First-principles data

| compound | space group | system | functional | remark | result | measured |
|---|---|---|---|---|---|---|
| CdZnSn₂O₆ | R3 | R3 ordering, 46% unlike pairs | LDA | - | theoretical band gap 1.21 eV | - |
| Mg₂CdHgTe₄ | Cm | +2% biaxial strain parallel to (010) | PBE | - | mean electron effective mass 0.09 m_e | - |
| ZnTe | F-43m | at 2 GPa | RPBE | - | volume 29.4 Å³/atom | ZnTe (F-43m) at ambient pressure: volume = 28.08 Å³/atom (diffraction) |
| TaNbP₂ | P6̄m2 | external pressure of 4 GPa | r²SCAN | - | density of states within about 0.2 eV of the Fermi level 0.150 states/eV per atom; mean Fermi velocity 4.183 10⁵ m/s | - |
| LiCH₃Se₃ | Pna2₁ | - | r2SCAN+D3(BJ) | doubtful | mean electron effective mass 4.49 m_e | - |
| LiPbAlBi₂ | Pmmm | +3.6% biaxial strain parallel to (001), zero out-of-plane strain | PBEsol | - | energy relative to the unstrained cell 11.63 meV/atom; mean in-plane stress, positive in tension 1.523 GPa | - |
| In₂GaPAs₂ | Imm2 | - | vdW-DF-C09 | - | formation energy -0.20 eV/atom | - |
| Pt₂PdNiSi₄ | Pm | -1.5% biaxial strain parallel to (010) | AM05 | - | theoretical band gap 0.00 eV | - |
| Cd₄S₃Se | Amm2 | +1.5% uniaxial deformation along [010] | PBE | - | energy relative to the unstrained cell 0.742 meV/atom; uniaxial stress, positive in tension 0.685 GPa | - |
| HfWSi | F-43m | - | PBEsol | - | density 11.32 g/cm³; mean distance to the nearest neighbour 2.649 Å; lattice constant a 6.118 Å; mean distance from the W site to its 8 nearest neighbours 2.649 Å | - |
| PbCd2SSe2 | P-3m1 | +2.4% biaxial strain in the (0001) plane | WC | - | lowest optical phonon at the zone centre (negative if imaginary) 52.18 cm⁻¹ | - |
| YInN₂ | P2₁/m | - | PET-OMAD-S (machine-learned potential) | - | volume 13.5 Å³/atom | - |
| SnGe3 | P3m1 | - | GFN1-xTB (tight binding) | - | volume 26.1 Å³/atom | - |
| K₂CdF₂I₂ | P4/mmm | - | SevenNet-l3i5+D3(BJ) (machine-learned potential) | - | formation energy -1.99 eV/atom | - |
| LiYCo2F8 | I422 | - | r²SCAN | - | largest spin moment on one atom 2.770 μB | - |
| Al₂AsSb | R3m | +1.6% biaxial strain parallel to (101̄0) | LDA | - | lowest optical phonon at the zone centre (negative if imaginary) 62.19 cm⁻¹ | - |